First-principles data

When Hg₃Sb₂ (Pn3̄m) is calculated with PBE+D4 (remark: doubtful), the N(E) within ~0.2 eV of EF is 0.458 states/eV per atom.

When PbBr₂ (P3m1) is calculated with HSE03, the calculated minimum direct band gap is 3.186 eV. In experiments on PbBr2 (Pnma), the optical gap is 3.97 eV (8 K, polarized reflectance).

When NbMoS2Se2 (P-6m2) (-1.5% biaxial strain in the (0001) plane) is calculated with rev-vdW-DF2, the unit-cell edge length a is 3.264 Å, the lattice parameter c is 12.56 Å, the volumetric mass density is 5.888 g/cm3, the average nearest-neighbour interatomic distance is 2.498 Å, the shortest Nb–X distance (X in the first shell) is 2.464 Å and the maximum distance from Nb to its first-shell neighbors is 2.464 Å.

When TiTaC₂ (R3̄m) is calculated with optB88-vdW, the average volume per atom is 10.7 Å³ per atom.

When olivine Mg₂SiO₄ (uniaxial strain ∥ [100]: +1.5%) is calculated with HSE06@PBE, the calculated minimum direct band gap is 6.696 eV. Experiment gives unstrained Mg2SiO4 (forsterite, Pnma) a band gap of 8.8 eV.

When rutile (TiO₂) (-0.5% equibiaxial strain in (001)) is calculated with HSE06, the calculated minimum direct band gap is 3.397 eV. In the lab, unstrained TiO2 (rutile, P42/mnm) shows a smallest direct gap of 3.2 eV.

We ran r²SCAN on ordered InP₀.₆As₀.₄ (Cm) (uniaxial strain ∥ [010]: +1.2%) and found that its average volume per atom is 26.9 Å³ per atom.

We ran r2SCAN+D3(BJ) on a 2D sheet of ordered GaSe₀.₂₅S₀.₇₅ (uniaxially strained in-plane by -0.8%, normal to a shortest lattice vector) and found that its hole eff. mass (directional harmonic avg.) is 4.153 m0, its energy difference ΔE with respect to the unstrained lattice is 0.588 meV atom⁻¹ and its in-plane uniaxial stress (+ tensile, − compressive) is -0.666 N/m.